Simulation summary

Al1 In3 P1 Sb3 (space group Amm2, #38) (with the lattice vectors of In₃AlAsSb₃) was studied in r2SCAN meta-GGA, where its avg. NN distance r_NN equals 2.645 angstrom and its average nearest-neighbor distance at the 4-coordinate P site equals 2.633 angstrom.
Within r2SCAN meta-GGA, Ba4 C1 P1 (space group P2/m, #10) is found to have a heat of formation of -0.28 eV/atom.
As3 B4 Ga2 Sb3 (space group P3m1, #156) (ε_biax = -1% in the (0001) plane) was studied in rMGGAC, where its computed VBM–CBM gap equals 0.87 eV.
Within PBEsol on HSE06 bands with spin–orbit coupling, As1 Ga1 Ge1 Te1 (space group P3m1, #156) is found to have a μ_n (directional avg., T = 300 K) of 2432 cm² V⁻¹ s⁻¹, an ab-plane electron mobility μ_e at T = 300 K of 2326 cm² V⁻¹ s⁻¹, an electron mobility (∥ c, 300 K) of 2643 cm² V⁻¹ s⁻¹, a hole mobility μ_h at 300 K (averaged over directions) of 1269 cm² V⁻¹ s⁻¹, a μ_h (⊥ c, 300 K) of 764.9 cm² V⁻¹ s⁻¹ and a 300 K hole mobility along the crystallographic c axis of 2277 cm² V⁻¹ s⁻¹.
Within GW (G0W0 from HSE06), Cs1 Li2 Rb1 Se2 (space group P4mm, #99) is found to have a computed VBM–CBM gap of 4.17 eV.
Within TPSS, As1 Au2 Ba2 Sn1 (space group P6̄m2, #187) is found to have a density of states within about 0.2 eV of the Fermi energy of 0.508 states/eV per atom.
Ca4 O9 Ta2 (space group P6₃/m, #176) was studied in r²SCAN+D3(BJ)-ATM, where its lowest zone-center optical phonon frequency (negative if imaginary) equals -77.03 cm-1, its ε_∞ (isotropic average) equals 3.522, its directionally averaged long-wavelength refractive index equals 1.877 and its n_e − n_o equals -0.118.
Within AM05, Bi2 In4 Sr1 (space group C2/m, #12) is found to have a density of states within about 0.2 eV of the Fermi energy of 0.511 states/eV per atom.
Within r2SCAN meta-GGA, Mg2Cd2STe3 (space group Cm) (at 1 GPa) is found to have a static dielectric constant κ of 8.5.
Within DFT (PBEsol), ordered Ga₀.₅Al₀.₅N (space group I4̄2d, #122) (ε_biax = +2.4% in the (100) plane) is found to have a mean atomic volume of 11.1 Å³ per atom.
C3 Hf2 N1 Nb2 (space group Pmmm, #47) was studied in PET-OMAD-S (machine-learned potential), where its compression modulus equals 255 GPa.
Au1 B2 Zr2 (space group Cmmm, #65) was studied in DFT (PBEsol) (remark: without LO-TO splitting), where its top zone-centre optical mode equals 918 cm-1.
Ge1 Hf4 Pb1 (space group I422, #97) was studied in DFT (PBEsol), where its lowest zone-center optical phonon frequency (negative if imaginary) equals 51.16 cm-1.
Al6Si5 (space group R-3c) was studied in DFT (PBEsol) (remark: doubtful), where its static dielectric constant κ equals 47.2.
Within MACE-MPA-0 (machine-learned potential), Mo1 Ni10 V1 (space group P1̄, #2) is found to have a heat of formation of -0.10 eV/atom.
Zr3PtCu2Zn3 (space group P-62m) was studied in r2SCAN meta-GGA (remark: doubtful: it relaxed to a cell whose proportions differ from the given one's by over 8%), where its lowest zone-center optical phonon frequency (negative if imaginary) equals 98.22 cm-1.
ordered Si₀.₁Ge₀.₉ (space group I4̄m2, #119) (uniaxially strained by +1.6% along [110]) was studied in r2SCAN meta-GGA, where its computed minimum direct energy gap equals 0.539 eV.
Within WC, Ni2GaSb (space group P-6m2) (on the lattice of Ni2SnSb) is found to have a density of states within about 0.2 eV of the Fermi energy of 0.593 states/eV per atom and a ⟨v_F⟩ of 5.874 10⁵ m/s.
Within r2SCAN meta-GGA, As1 Ir1 La1 (space group I4₁md, #109) (ε_biax = -1% in the (100) plane) is found to have a density of states within about 0.2 eV of the Fermi energy of 0.555 states/eV per atom, a total energy per atom referenced to zero strain of 2.475 meV atom⁻¹ and an average in-plane stress (σ_xx + σ_yy)/2 (tensile > 0) of -1.770 GPa.
Within DFT (PBEsol), ScFeO3 (space group Amm2) (remark: not the ground state) is found to have a compression modulus of 111 GPa.
Within r2SCAN meta-GGA, ordered Sc₀.₅Al₀.₅N (space group R3m, #160) (ε_biax = -3% in the (112̄0) plane) is found to have a mean atomic volume of 12.0 Å³ per atom.
Within r2SCAN meta-GGA, α-quartz SiO2 (space group P3221) (+1.5% uniaxial strain along [0001], other dimensions held) is found to have a computed minimum direct energy gap of 6.831 eV. When unstrained SiO2 (P42/mnm) is measured, the optical gap is 8.75 eV (single crystal, 290 K, optical absorption threshold).
Within HSE06 hybrid DFT, Al1 Ga1 In2 Se4 (space group C2, #5) is found to have a heat of formation of -0.61 eV/atom.
Within DFT (PBEsol), Co2 Yb1 (space group Fd3̄m, #227) (ε_biax = +1% in the (001) plane) is found to have a computed VBM–CBM gap of 0.00 eV.